- Cu3Au-type PtCu3, at 12 GPa: PBE cell volume per atom 12 Å^3/atom
- Bi2O2Se (bismuth oxyselenide) (space group I4/mmm), +1.5% biaxial strain in the (001) plane: PET-OMAD-S (machine-learned potential) cell volume per atom 19 Å^3/atom [experiment: unstrained Bi2O2Se (I4/mmm): volume = 18.49 Å³/atom (diffraction)]
- alpha-cristobalite silica: PBEsol cell volume per atom 15 Å^3/atom [experiment: volume = 14.36 Å³/atom (301 K, diffraction)]
- hcp lanthanum (space group P63/mmc), -2.25% biaxial strain in the (10-10) plane: r²SCAN cell volume per atom 37 Å^3/atom [experiment: unstrained La (Fm-3m): volume = 37.30 Å³/atom (diffraction)]
- antifluorite lithium sulfide, at 1.5 GPa: PBEsol cell volume per atom 15 Å^3/atom [experiment: Li2S (Fm-3m) at ambient pressure: volume = 15.62 Å³/atom (diffraction)]
- MgCdS2 (space group P-4m2): PBEsol cell volume per atom 24 Å^3/atom
- ZnTe (space group F-43m), -1% biaxial strain in the (110) plane: bond-order (force field) cell volume per atom 27 Å^3/atom [experiment: unstrained ZnTe (F-43m): volume = 28.08 Å³/atom (diffraction)]
- LiBaAs (space group P-6m2): PET-OMAD-S (machine-learned potential) cell volume per atom 26 Å^3/atom
- theta-TaN (space group P-6m2), at 3 GPa: PBEsol cell volume per atom 11 Å^3/atom [experiment: TaN (P-6m2) at ambient pressure: volume = 10.78 Å³/atom (diffraction)]
- MoAl2 (space group P6/mmm): PBEsol cell volume per atom 15 Å^3/atom
- α-Zr (space group P63/mmc), at 3 GPa: EAM (force field) cell volume per atom 23 Å^3/atom [experiment: Zr (P63/mmc) at ambient pressure: volume = 23.28 Å³/atom (diffraction)]
- Rh (rhodium): PBE cell volume per atom 14 Å^3/atom [experiment: volume = 13.75 Å³/atom (diffraction)]
- Hf3MoAl2N2 (space group P3m1): MACE-MPA-0 (machine-learned potential) cell volume per atom 15 Å^3/atom
- rutile tin dioxide (space group P42/mnm), -0.75% biaxial strain in the (001) plane: PBEsol cell volume per atom 12 Å^3/atom [experiment: unstrained SnO2 (P42/mnm): volume = 11.92 Å³/atom (diffraction)]
- K2IF (space group P4/mmm): PBE cell volume per atom 37 Å^3/atom
- LaRu2P2 (space group I4/mmm): PBEsol cell volume per atom 17 Å^3/atom